DFT results

DFT-r2SCAN gives Mn2RhPb [I-4m2] a bulk modulus K of 110 GPa.
DFT-r2SCAN gives Mn3Ga2O8 [C2/m] a bulk modulus K of 123 GPa.
DFT-r2SCAN gives Al5LiS8 [F-43m] a bulk modulus K of 83 GPa.
DFT-r2SCAN predicts that Sc4P3Te [P6_3/mmc] has a bulk modulus K of 93 GPa.
Measurements on BaO2 (I4/mmm) find a bulk modulus of 105 GPa. DFT-r2SCAN gives tetragonal barium peroxide a bulk modulus K of 77 GPa.
DFT-r2SCAN gives ScMo2O6 [P21/c] a bulk modulus K of 225 GPa.
DFT-r2SCAN predicts that CeY4S7 [Cm] has a bulk modulus K of 77 GPa.
r²SCAN+U predicts that α-cobalt pyrophosphate has a bulk modulus K of 131 GPa.
When Cr2GaC (P63/mmc) is measured, the bulk modulus is 188 GPa (MAX phase). DFT-r2SCAN gives chromium gallium carbide [P6_3/mmc] a bulk modulus K of 145 GPa.
DFT-r2SCAN predicts that IrO2 [P42/mnm] has a bulk modulus K of 299 GPa.
When Ca3(PO4)2 (R-3m) is measured, the bulk modulus is 100.2 GPa (powder, 300 K, synchrotron XRD in diamond-anvil cell to 40 GPa). DFT-r2SCAN gives tricalcium phosphate [R-3m] a bulk modulus K of 113 GPa.
DFT-r2SCAN gives Na4B2O5 [C2/c] a bulk modulus K of 58 GPa.